Compound & Space group & System & Functional & Remark & Result & measured \\
\hline
tetragonal BaZnAl$_{3}$ & I-4m2 & - & r2SCAN meta-GGA & - & c-axis resistivity–mean free path product 21.25 10⁻¹⁶ Ω m² & - \\
cubic MgHfPtZn & F-43m & - & DFT (PBEsol) & - & lowest zone-center optical phonon frequency (negative if imaginary) 96.66 1/cm; electron-phonon coupling constant λ 0.559; mean free path l$_{e}$ of conduction electrons at 300 K 4.578 nm & - \\
rhombohedral CsAgBr$_{2}$ & R-3m & - & DFT (PBEsol) & - & lowest zone-center optical phonon frequency (negative if imaginary) 48.75 1/cm; mean clamped-ion dielectric constant 3.997; orientationally averaged refractive index in the long-wavelength limit 1.999; birefringence (n$_{e}$ − n$_{o}$) -0.080 & - \\
tetragonal ordered CaSn$_{0.5}$Si$_{0.5}$As$_{2}$ & I-4 & - & r2SCAN meta-GGA & - & lowest zone-center optical phonon frequency (negative if imaginary) 46.86 1/cm & - \\
tetragonal Hf$_{2}$RhAu$_{3}$ & P4mm & +0.5% uniaxial strain parallel to [110] & DFT (PBEsol) & without LO-TO splitting & maximum zone-center phonon frequency (no LO-TO splitting) 170 1/cm & - \\
tetragonal Rh$_{2}$InSn & P4/mmm & - & BEEF-vdW & doubtful & mean magnitude of the group velocity on the Fermi surface 3.930 10⁵ m/s & - \\
CaNiPd & Imma & - & HSEsol & - & density of states N(E) averaged over approximately E$_{F}$ ± 0.2 eV 0.347 states/eV per atom & - \\
Ca2PN3 & Cmc21 & - & r2SCAN meta-GGA & - & hole effective mass (harmonic mean over directions) 1.691 m_0 & - \\
tetragonal WPd$_{3}$ & I4/mmm & - & AM05 & - & density of states N(E) averaged over approximately E$_{F}$ ± 0.2 eV 0.649 states/eV per atom; mean magnitude of the group velocity on the Fermi surface 3.920 10⁵ m/s & - \\
orthorhombic SnSi$_{3}$CGe$_{3}$ & Pmm2 & - & HISS+SOC & doubtful & conduction-band effective mass 0.32 m_0 & - \\
rhombohedral ordered In$_{0.8}$Ga$_{0.2}$As$_{0.2}$Sb$_{0.8}$ & R3m & at a pressure of 1.5 GPa & HISS & - & volume 31.0 Å3/atom & - \\
cubic Li$_{9}$NTe$_{3}$ & Pm-3m & - & DFT (PBEsol) & - & ρ$_{calc}$ 3.479 g/cm³; avg. NN distance r$_{NN}$ 2.353 Å; lattice constant a 6.030 Å; ⟨d$_{NN}$⟩ (Te site, 10-fold coordination) 2.850 Å & - \\
rhombohedral AcGaF$_{6}$ & R-3m & at a pressure of 16 GPa & r2SCAN meta-GGA & - & calculated band gap E$_{g}$ 7.95 eV & - \\
O1-nickel dioxide & P-3m1 & +1.5% uniaxial strain parallel to [1-100] & r²SCAN+D3(BJ) & - & lattice constant a 2.809 Å; unit-cell parameter c 4.328 Å; ρ$_{calc}$ 5.138 g/cm³; avg. NN distance r$_{NN}$ 1.862 Å; shortest center-to-vertex distance in the O coordination polyhedron 1.862 Å; maximum first-shell O–neighbour separation r$_{max}$ 1.873 Å & - \\
tetragonal ordered In$_{0.4}$Al$_{0.6}$As & I-4m2 & at a pressure of 2 GPa & PET-MAD-S 1.6 (machine-learned potential) & without LO-TO splitting & maximum zone-center phonon frequency (no LO-TO splitting) 389 1/cm & - \\
Ca2SnO4 & Pbam & +3% biaxial strain in the (001) plane & r2SCAN meta-GGA & - & volume 13.6 Å3/atom & unstrained Ca2SnO4 (Pbam): volume 13.02 Å³/atom (diffraction) \\